DFT results

- Nb3MoC4 (I4/mmm): HSE06 average volume per atom 10.8 Å3/atom
- ordered Mg0.5Zn0.5Se (P-6m2): r²SCAN average volume per atom 23.5 Å3/atom
- Sc2TiN3 (Cmmm): HSE06 average volume per atom 10.5 Å3/atom
- CaCd2P2 (P-3m1), under biaxial strain of +1% in the (0001) plane: LDA average volume per atom 21.2 Å3/atom [measured: unstrained CaCd2P2 (P-3m1): volume 22.28 Å³/atom (diffraction)]
- WZr2Se3Te3 (Cm), at p = 4 GPa: rVV10 average volume per atom 24.5 Å3/atom
- CoAu7 (Fm-3m): PET-OMat-S (machine-learned potential) (remark: not the ground state) average volume per atom 17.3 Å3/atom
- Mn5Co6Ge (Immm): r²SCAN average volume per atom 11.5 Å3/atom
- yavapaiite-type SrGeP2O8 (C2/m), under biaxial strain of -2.4% in the (001) plane: r²SCAN average volume per atom 11.8 Å3/atom [measured: unstrained SrGeP2O8 (C2/c): volume 12.17 Å³/atom (293 K, diffraction)]
- TiW2Ge2 (P4/mbm): GGA-PBEsol average volume per atom 15.3 Å3/atom
- AgCdSbS4 (C2), C2 ordering: HSE06 average volume per atom 27.4 Å3/atom
- NbHf2Te3SSe2 (Cm): rVV10 average volume per atom 27.1 Å3/atom
- CuMo8 (I4/mmm), +0.5% [110] uniaxial strain: EAM (force field) average volume per atom 15.5 Å3/atom
- Pb3SeSTe (C2/c): GGA-PBEsol average volume per atom 29.2 Å3/atom
- Pd3Cu2 (R-3m): r²SCAN average volume per atom 13.7 Å3/atom
- Ti3Cu (Pm-3m): MACE-MPA-0 (machine-learned potential) average volume per atom 15.6 Å3/atom [measured: Ti3Cu (P4/mmm): volume 15.53 Å³/atom (diffraction)]
- ordered SnSe0.8Te0.2 (Immm): GGA-PBEsol average volume per atom 27.3 Å3/atom
- Cs3Ag2I (P4/mmm): vdW-DF2 average volume per atom 49.9 Å3/atom
- V2Pt3Zn (P4/mmm), under biaxial strain of -1.6% in the (110) plane: PET-OMat-S (machine-learned potential) average volume per atom 14.2 Å3/atom
- Ti3VMo4Pd4 (I4mm): GGA-PBEsol average volume per atom 14.9 Å3/atom
- A15 Mo3Pt (Pm-3n): AM05 average volume per atom 15.2 Å3/atom [measured: volume 15.50 Å³/atom (diffraction)]
- NaCl-type mercury(II) oxide, relaxed from the rocksalt structure: MACE-MPA-0 (machine-learned potential) average volume per atom 15.0 Å3/atom [measured: HgO (Imm2): volume 16.13 Å³/atom (diffraction)]
- CsCl-type PtTi, at p = 16 GPa: MS2 average volume per atom 14.6 Å3/atom [measured: PtTi (Pm-3m) at ambient pressure: volume 16.26 Å³/atom (diffraction)]
- PbCdSe2 (P3m1): PET-MAD-S 1.6 (machine-learned potential) average volume per atom 33.7 Å3/atom
- C14H20MnN2S10 (P-1): HSE06+D3(BJ) average volume per atom 12.8 Å3/atom